Relaxed structures from a DFT study of Ir on Si's site in ZrSiO4 (I41/amd)

They can include metastable forms and reference structures, such as a clean host or a free molecule. Learned potentials proposed many of the starting structures, and made any amorphous part.

A periodic cell (IrO64Si15Zr16, charge +2, atomic moments summing to 0.9 μB), relaxed in r2SCAN with forces of up to 0.11 eV/Å left:
96
Lattice="6.6226 -6.6226 5.988 6.6226 6.6226 5.988 -6.6226 -6.6226 5.988" pbc="T T T"
O -1.212 -1.589 2.682
O 1.213 -1.586 2.683
O 1.409 1.261 3.342
Si 0 -1.659 3.76
Zr 3.452 1.667 3.777
O 3.29 -2.859 4.172
O 3.335 -0.414 4.189
O 0.001 -2.897 4.807
O 0 -0.465 4.882
Zr 0 -4.976 5.222
Si 3.305 -1.645 5.249
O -4.531 -4.963 5.675
O 4.53 -4.964 5.673
O -2.078 -4.943 5.672
O 2.078 -4.945 5.672
O 2.087 1.672 5.693
O 4.542 1.689 5.691
O 2.087 -1.653 6.329
O 4.532 -1.633 6.306
Si -3.302 -4.967 6.743
Si 3.303 -4.968 6.743
Zr 6.623 -1.485 6.693
Zr 0.001 -1.681 6.776
Si 3.312 1.675 6.763
Zr 6.623 5.007 6.756
O 6.615 -3.631 7.02
O 6.622 -6.047 7.096
O 0.001 -3.736 7.142
O 6.622 0.534 7.145
O 0 -6.155 7.165
O 6.624 2.947 7.211
O -3.208 -6.192 7.802
O 3.211 -6.192 7.804
O -3.374 -3.76 7.839
O 3.374 -3.76 7.838
O 3.304 0.451 7.825
O 3.337 2.891 7.832
Zr -3.314 -8.268 8.248
Zr 3.315 -8.268 8.248
Si 0.002 -4.928 8.223
Zr 3.308 -1.636 8.235
Si 6.623 1.709 8.259
Ir 6.627 -4.736 8.458
O 5.401 -1.583 8.595
O 7.846 -1.584 8.592
O -1.217 -8.228 8.681
O 1.218 -8.227 8.681
O -1.218 -1.658 8.679
O 1.219 -1.658 8.679
O 5.221 -5.355 9.335
O -1.188 -4.907 9.316
O 1.192 -4.907 9.316
O 5.412 1.633 9.333
O 7.833 1.632 9.333
Si 6.624 -1.743 9.636
Zr 3.317 1.667 9.748
Zr 9.928 1.666 9.749
Si 0 -8.213 9.753
Zr 3.176 -4.956 9.764
Si 0 -1.618 9.751
O 6.626 -3.324 10.143
O 3.333 -9.482 10.16
O 3.291 -7.037 10.177
O 3.331 -2.873 10.163
O 9.916 -2.873 10.163
O 3.331 -0.429 10.171
O 9.915 -0.43 10.171
O 0.001 -9.429 10.808
O 0 -6.968 10.793
O 0.001 -2.827 10.842
O 0 -0.39 10.812
O 6.624 -0.694 10.862
Zr 0 -11.537 11.164
Si 3.319 -8.268 11.237
Si 3.331 -1.652 11.242
Si 9.916 -1.652 11.243
Zr 0.001 -4.884 11.263
Zr 6.62 -5.087 11.392
O 4.534 -4.95 11.684
O 2.08 -4.934 11.679
O 2.092 -8.256 12.294
O 4.537 -8.276 12.318
O 4.564 -1.722 12.304
O 8.683 -1.721 12.305
O 2.104 -1.621 12.316
O 11.143 -1.621 12.316
Si 3.309 -4.948 12.752
Zr 6.624 -1.582 12.835
O 6.623 -3.719 13.097
O 6.622 -6.172 13.222
O 3.318 -6.172 13.814
O 3.284 -3.732 13.821
Zr 3.316 -8.259 14.223
Si 6.623 -4.9 14.237
O 5.398 -4.887 15.288
O 7.847 -4.887 15.288

A periodic cell (IrO64Si15Zr16, charge -2, atomic moments summing to 0.9 μB), relaxed in r2SCAN with forces of up to 0.18 eV/Å left:
96
Lattice="6.6226 -6.6226 5.988 6.6226 6.6226 5.988 -6.6226 -6.6226 5.988" pbc="T T T"
O -1.195 -1.626 2.671
O 1.248 -1.65 2.694
Si 0.017 -1.659 3.748
Zr 3.371 1.606 3.82
O 3.32 -0.485 4.144
O 3.362 -2.919 4.22
O -0.002 -2.898 4.8
O -0.008 -0.481 4.854
Zr 0.009 -4.984 5.223
Si 3.302 -1.664 5.246
O 4.428 -5.265 5.553
O -4.485 -4.973 5.647
O -2.065 -4.998 5.673
O 2.065 -4.974 5.686
O 4.583 1.616 5.71
O 2.136 1.621 5.774
O 2.072 -1.677 6.303
O 4.483 -1.463 6.316
Si -3.291 -5.006 6.746
Si 3.327 -5.005 6.725
O 5.754 -3.6 6.709
Zr 6.573 -1.757 6.655
Zr 0.002 -1.664 6.742
Si 3.369 1.64 6.793
Zr 6.646 5.115 6.76
O 0.017 -6.196 7.137
O 6.694 -6.083 7.103
O 0.008 -3.755 7.164
O 6.673 0.415 7.189
O 6.638 2.9 7.17
O -3.265 -6.23 7.802
O 3.339 -6.197 7.826
O -3.248 -3.779 7.813
O 3.302 -3.749 7.759
O 3.383 2.885 7.834
O 3.337 0.434 7.875
Ir 7.102 -4.288 8.009
Zr -3.287 -8.296 8.249
Zr 3.346 -8.271 8.24
Si 0.053 -4.982 8.234
Zr 3.312 -1.67 8.234
Si 6.63 1.664 8.221
O 1.263 -8.193 8.61
O 7.761 -2.138 8.642
O -1.184 -8.284 8.655
O -1.223 -1.671 8.669
O 1.218 -1.666 8.66
O 5.371 -1.62 8.675
O -1.163 -4.992 9.308
O 1.271 -4.974 9.297
O 5.416 1.646 9.309
O 7.848 1.671 9.308
O 5.433 -4.894 9.43
O 8.025 -5.067 9.544
Si 0.065 -8.242 9.695
Zr 3.471 -4.97 9.736
Si 0.004 -1.669 9.74
Si 6.577 -1.749 9.735
Zr 9.93 1.61 9.737
Zr 3.309 1.648 9.754
O 9.798 -0.523 10.092
O 3.326 -9.496 10.165
O 3.333 -7.069 10.18
O 3.317 -2.877 10.157
O 10.017 -2.915 10.181
O 3.306 -0.446 10.179
O 0.204 -9.482 10.698
O 6.716 -0.47 10.727
O 0.017 -7.051 10.791
O 0.015 -2.88 10.807
O -0.003 -0.44 10.787
O 6.571 -2.884 10.882
Si 3.314 -8.286 11.246
Zr 0.061 -4.957 11.236
Zr 6.648 -5.005 11.185
Si 3.318 -1.669 11.236
Si 9.947 -1.684 11.226
Zr -0.048 -11.564 11.289
O 2.117 -4.969 11.669
O 4.561 -5.004 11.734
O 2.113 -8.285 12.34
O 4.538 -8.305 12.316
O 2.111 -1.673 12.318
O 4.545 -1.662 12.301
O 8.738 -1.7 12.3
O 11.17 -1.616 12.29
Zr 6.646 -1.68 12.723
Si 3.317 -4.991 12.751
O 6.626 -6.213 13.176
O 6.665 -3.743 13.184
O 3.28 -6.223 13.815
O 3.311 -3.765 13.818
Zr 3.332 -8.338 14.22
Si 6.641 -4.978 14.233
O 5.395 -4.965 15.275
O 7.869 -4.995 15.287

A periodic cell (IrO64Si15Zr16, charge -4, atomic moments summing to 0.9 μB), relaxed in r2SCAN:
96
Lattice="6.6226 -6.6226 5.988 6.6226 6.6226 5.988 -6.6226 -6.6226 5.988" pbc="T T T"
O 1.175 -1.768 2.645
O -1.584 -2.556 3.317
Si -0.196 -1.701 3.626
Zr 3.186 1.675 3.71
O 3.316 -0.429 4.122
O 3.327 -2.854 4.152
O -0.118 -0.498 4.783
O 0.232 -2.856 4.852
Zr 0.028 -4.907 5.21
Si 3.323 -1.627 5.21
O -4.465 -5.025 5.565
O 2.105 -4.964 5.643
O 4.509 -4.907 5.592
O -2.067 -4.848 5.645
O 4.519 1.692 5.636
O 2.081 1.678 5.669
O 2.127 -1.57 6.297
O 4.544 -1.618 6.272
Zr 0.015 -1.633 6.64
Zr 6.69 5.164 6.647
Si -3.316 -4.946 6.695
Si 3.332 -4.927 6.718
Zr 6.641 -1.727 6.689
Si 3.309 1.695 6.711
O 6.734 -3.693 6.98
O -0.012 -6.133 7.115
O 6.639 0.449 7.115
O 6.578 2.901 7.131
O 0.018 -3.705 7.157
O -3.272 -6.175 7.75
Ir 6.355 -5.561 7.689
O 3.286 -6.138 7.789
O -3.381 -3.723 7.758
O 3.3 -3.681 7.753
O 3.357 0.473 7.774
O 3.284 2.912 7.78
Zr -3.358 -8.249 8.216
Si -0.01 -4.933 8.218
Zr 3.332 -1.605 8.206
Si 6.629 1.666 8.186
Zr 3.503 -8.234 8.276
O 5.664 -7.304 8.339
O -1.223 -8.214 8.602
O 1.244 -8.155 8.574
O 5.42 -1.654 8.636
O -1.216 -1.624 8.61
O 1.241 -1.6 8.608
O 7.871 -1.623 8.653
O 7.867 -5.084 9.342
O -1.245 -4.928 9.263
O 1.21 -4.927 9.281
O 5.445 1.513 9.293
O 7.866 1.684 9.257
O 5.304 -4.779 9.441
Si 0.026 -8.18 9.645
Zr 3.369 -4.921 9.747
Si 0.016 -1.615 9.668
Si 6.644 -1.639 9.705
Zr 9.956 1.679 9.711
Zr 3.353 1.77 9.69
O 3.282 -2.81 10.127
O 9.945 -2.847 10.115
O 3.364 -0.376 10.115
O 9.983 -0.417 10.14
O 2.855 -9.493 10.226
O 3.366 -7.049 10.156
O -0.003 -9.407 10.687
O 0.009 -6.983 10.737
O 0.03 -2.833 10.731
O 0.018 -0.383 10.726
O 6.672 -2.837 10.787
O 6.657 -0.413 10.775
Zr 6.604 -4.978 11.049
Zr 0.06 -11.491 11.183
Si 3.257 -8.283 11.207
Zr -0.022 -4.916 11.203
Si 3.356 -1.591 11.187
Si 9.963 -1.645 11.208
O 2.078 -4.926 11.653
O 4.521 -4.945 11.708
O 4.505 -8.371 12.251
O 2.098 -8.119 12.328
O 11.192 -1.679 12.265
O 2.143 -1.59 12.265
O 4.566 -1.634 12.254
O 8.743 -1.628 12.251
Si 3.289 -4.94 12.728
Zr 6.677 -1.635 12.689
O 6.615 -6.178 13.082
O 6.64 -3.703 13.119
O 3.306 -6.161 13.798
O 3.293 -3.711 13.787
Si 6.64 -4.952 14.147
Zr 3.315 -8.262 14.193
O 7.882 -4.993 15.19
O 5.403 -4.941 15.207
